Calculated properties

HfTiS2Se2 (Pm, No. 6), N incorporated on the S sublattice (next to 2 Hf and 1 Ti), 1 of 8 replaced by PBE+D3(BJ) -> a 5.798 Å, lattice constant b 3.526 Å, lattice parameter c 6.130 Å, average bond length at the dopant site (3 nearest neighbors) 1.993 Å, change in cell volume per atom -1.786 %
In6N5P (Cm, No. 8), Ge incorporated on the In sublattice (site 4 of 6), 1 of 18 replaced by GGA-PBE -> a 13.55 Å, lattice constant b 3.649 Å, lattice parameter c 8.698 Å, average bond length at the dopant site (4 nearest neighbors) 2.042 Å, change in cell volume per atom -1.003 %
LiPdGa2 (Fm-3m, No. 225) by GGA-PBE -> a 6.190 Å; vs experiment: a = 6.055 Å (diffraction)
Sn2Ge7Si3 (P3m1, No. 156) by GGA-PBE -> a 4.109 Å, lattice parameter c 20.37 Å